First-principles data

When Ba2CN2O [R-3m, no. 166] is calculated with GGA-PBEsol, the hole effective mass (harmonic mean over directions) is 1.053 m_e, the G_Hill is 12.50 GPa, the Young's modulus (Voigt–Reuss–Hill average) is 35.17 GPa, the elastic tensor component C11 is 81.83 GPa and the elastic tensor component C12 is 49.91 GPa. When In4Co [I4/mmm, no. 139] is calculated with BEEF-vdW, the volume is 23.6 Å³ per atom. When ordered Ta0.25Nb0.75As [C2, no. 5] is calculated with PBEsol+DMFT, the largest lasting magnetic moment of any d shell in the paramagnetic regime is 0.046 Bohr magnetons, the largest instantaneous d-electron local moment is 1.729 Bohr magnetons and the quasi-particle mass in units of the bare band mass is 1.072. We ran PET-MAD-S 1.6 (machine-learned potential) on ordered GeS0.125Se0.375Te0.5 [R-3m, no. 166] and found that its elastic tensor component C44 is 52.56 GPa, its VRH Poisson's ratio is 0.228, its polycrystalline P-wave velocity is 4.228 km/s, its polycrystalline shear wave velocity is 2.511 km/s and its Debye characteristic temperature from elastic data is 286.1 K. We ran DFT-LDA on HfCuGa2 [P4/mmm, no. 123] and found that its formation enthalpy is -0.43 eV atom⁻¹. When IrGe [P213, no. 198] is calculated with HSE, the volume is 14.3 Å³ per atom. When IrGe (Pnma) is measured, the volume is 15.37 Å³/atom (diffraction). When Mg2RuH6 [Fm-3m] is calculated with DFT-LDA, the volume is 7.7 Å³ per atom. We ran HSE on BeZn2Te3 [P3m1] (remark: without LO-TO splitting) and found that its highest-frequency Γ mode without LO–TO splitting is 472 1/cm.